Simulation summary

formula; symmetry; system; method; remark; result; experiment
Zr; -; slab cut parallel to the (111) plane, approx. thickness 10 Å, Ta instead of the outermost Zr; PW91; -; near-Fermi-level density of states (DOS, window half-width ≈ 0.2 eV) 1.728 states/eV per atom; -
r-BN; -; 2D sheet, N = 2 layers; rev-vdW-DF2; -; "mean nearest-neighbour (NN) spacing 1.449 Å; geometric thickness (center to center of the outermost atoms) 3.283 Å; mean interlayer distance 3.281 Å"; -
ordered Cd0.5Zn0.5Se; R3m, no. 160; -; GGA-PBE; -; "lattice parameter along the a axis 4.211 Å; unit cell dimension c 20.80 Å"; -
TaC; -; slab cut parallel to the (110) plane, approx. thickness 10 Å, Zr instead of the outermost Ta; GGA-PBE; -; "mean nearest-neighbour (NN) spacing 2.199 Å; geometric thickness (center to center of the outermost atoms) 7.902 Å; distance from a substituted site to the nearest host atom in the film 2.212 Å"; -
Cd5Se4Te; I-4m2; (100) surface, 4.5 Å film; optB88-vdW; -; CBM depth below vacuum 3.79 eV; -
Fe2P-type Pd2Si; -; -; LDA; -; formation energy -0.77 eV per atom; formation enthalpy = -240 kJ/mol (298 K)
CuPt-ordered InGaP2; R3m; (11-20) surface, 6.0 Å film; GGA-PBEsol; -; "mean nearest-neighbour (NN) spacing 2.385 Å; geometric slab thickness excluding atomic radii 4.613 Å; shortest nearest-neighbor distance 2.319 Å"; -
Rb2LiRhCl6(10-10) slab; P-3m1, no. 164; 17.9 Å thick; BLYP; -; ionization potential 5.05 eV; -
KFeCl3(001) slab; Pnma, no. 62; 14.2 Å thick; GGA-PBEsol; -; CBM depth below vacuum 4.04 eV; -
CdI2; R-3m; sheet, 3 layers; PBE+D3; -; theoretical E_g (direct) 2.454 eV; CdI2 (P63mc): smallest direct gap = 3.8 eV (at an unstated temperature, by optical reflectivity, on a single crystal)
WMoS4; Pm; sheet, 1 layer; PBE+D3(BJ); -; cleaving energy 0.54 J m-2; -
Ga3Al3P2As4; P3m1, no. 156; In-for-Ga substitution (site 1 of 3), 1-in-9 replacement; GGA-PBE; doubtful: it includes the strain energy of another functional's geometry; substitution energy E_sub 0.51 eV; -
Li3Al2GaO6; C2/m; (010) surface, 4.3 Å film; vdW-DF-C09; -; CBM depth below vacuum 3.10 eV; -
NaBiZr2O6; C2/m, no. 12; -; MACE-MPA-0 (machine-learned potential); -; "Voigt–Reuss–Hill shear modulus 30.57 GPa; VRH Young's modulus 77.30 GPa; highest zone-center phonon frequency of the computed cell 752.2 cm⁻¹; Poisson's ratio from the Hill-averaged bulk and shear moduli 0.264; v_L (polycrystal) 4.476 km s⁻¹; isotropic aggregate V_S 2.534 km s⁻¹"; -
ordered Sn0.125Si0.875; P-43m, no. 215; -; GGA-PBEsol; -; "highest zone-center phonon frequency of the computed cell 478.6 cm⁻¹; mixing enthalpy (reference states: Si and Sn, both in space group Fd-3m) 90.59 meV atom⁻¹"; -
Ti3Pt3Ge2Si(100) slab; I-4m2, no. 119; 6.3 Å thick; GGA-PBE; -; "mean nearest-neighbour (NN) spacing 2.515 Å; geometric slab thickness excluding atomic radii 4.557 Å; shortest nearest-neighbor distance 2.430 Å"; -
PdNi5; C2/m; Ag substituting for Ni (next to 9 Ni and 3 Pd), 1 in 30; GGA-PBEsol; -; "lattice parameter along the a axis 8.330 Å; b-axis lattice constant 2.553 Å; unit cell dimension c 7.051 Å; mean dopant-site bond length (CN = 12) 2.599 Å; lattice volume change on a per-atom basis 1.548 %"; -
Cs3P2Br4Cl5; P1, no. 1; -; r²SCAN; -; formation energy -1.34 eV per atom; -
PbNCSCl; P21/m, no. 11; -; rev-vdW-DF2; -; CBM effective mass 0.90 mₑ; -
Ga3As2Sb(11-20) slab; P3m1, no. 156; 6.2 Å thick; HSEsol; -; ionization potential 5.32 eV; -
LiC6(10-10) slab; P6/mmm, no. 191; 3.7 Å thick; GGA-PBE; doubtful: it includes the strain energy of another functional's geometry; surface energy per unit area 3.61 J m-2; -
Nb; -; -; GGA-PBE; -; "lattice parameter along the a axis 3.309 Å; density 8.514 g/cc; mean nearest-neighbour (NN) spacing 2.866 Å; mean interatomic distance between niobium and its 8 nearest neighbouring atoms 2.866 Å"; a = 3.301 Å (bcc, 293 K, hydrogen-free), density = 8.57 g/cm³ (cubic, 298 K)
Ga6Te3SeS2; -; neutral S monovacancy in a sheet, vs. pure elements, 36 atoms/cell; MACE-MPA-0 (machine-learned potential); -; E_form 2.60 eV; -
L12 Ni3Fe; Pm-3m; -; LDA; -; magnetization M 1.16 μ_B/atom; saturation moment per atom = 1.2 μB (Cu3Au type, 0 K, ordered state)
InGaO3; Pna21; -; GGA-PBE; -; average volume per atom 11.1 A^3/atom; InGaO3 (P63/mmc): volume = 11.42 Å³/atom (diffraction)
Co; Fm-3m, no. 225; substitutional Ni, 1-in-27 replacement; GGA-PBE; -; "near-Fermi-level density of states (DOS, window half-width ≈ 0.4 eV) 1.112 states/eV per atom; spin polarization around the Fermi energy -65.84 %; total spin magnetic moment of the cell 43.13 μB; maximum spin magnetic moment on a single atom 1.648 μB"; -
Mn(001) slab; Fm-3m, no. 225; 10.5 Å thick; PET-OMat-S (machine-learned potential); -; surface energy per unit area 2.52 J m-2; -
InScGa2Al2N6; Cm; -; r²SCAN; doubtful: it includes the strain energy of another functional's geometry; ΔH_mix relative to InGa3Al2N6 (Cm) and InSc3Al2N6 (Cm) 12.18 meV atom⁻¹; -
ordered GaP0.6As0.4; Cm, no. 8; -; HSE; -; "theoretical widest gap in the density of states around E_F 1.900 eV; theoretical HOMO-LUMO energy gap ΔE_HL 1.900 eV"; GaP0.6As0.4 (alloy, F-43m): band gap = 2.1 eV (300 K)
NbNO; C2/m, no. 12; -; GGA-PBE; -; formation energy -1.76 eV per atom; -
tetragonal LaC2; I4/mmm; (100) surface, 9.7 Å film; MACE-MPA-0 (machine-learned potential); -; surface energy per unit area 1.14 J m-2; -
beta-MgCl2; P-3m1, no. 164; -; rev-vdW-DF2; -; "Voigt–Reuss–Hill shear modulus 13.16 GPa; VRH Young's modulus 33.15 GPa; single-crystal elastic constant C11 72.65 GPa; single-crystal elastic constant C12 18.48 GPa; single-crystal elastic constant C13 7.63 GPa; single-crystal elastic constant C33 24.93 GPa"; -